Computed values

formula; symmetry; system; experimental value; method; remark; volume per atom [Å³/atom]
SnSi2; P6/mmm; -; -; GFN1-xTB (tight binding); doubtful: it relaxed to a cell whose proportions differ from the given one's by over 8%; 17.1
BaLa₂ZrO₆; P2₁/c; -2% uniaxial strain along [010]; -; PBEsol; -; 16.8
LuV2Zn9; I41/amd; -; -; PBE; -; 16.1
Al₂AsN; P4/mmm; -4.5% uniaxial strain along [100]; -; r²SCAN; -; 13.2
Cu3AsS4; Pmn21; -; volume = 18.37 Å³/atom (diffraction); vdW-DF2; -; 21.0
NbP; I41md; -; -; PBE; -; 16.1
SnSe; P4₂/mmc; -; SnSe (Fm-3m): volume = 27.27 Å³/atom (diffraction); PBEsol; -; 29.2
La2ScAlO6; I4/m; -1% uniaxial strain along [100]; -; PBEsol; -; 11.8
TiTa₅C₆; P-3m1; -; -; PET-OMat-S (machine-learned potential); -; 11.1
Zr₂WMoS₈; P3m1; -; -; GFN1-xTB (tight binding); doubtful: it relaxed to a cell whose proportions differ from the given one's by over 8%; 19.2
K₁₄MnNiO₉; P3; -; -; PBE+U; -; 21.2
Li₃Bi; P6₃/mmc; +1.6% uniaxial strain along [11-20]; -; PBEsol; -; 20.8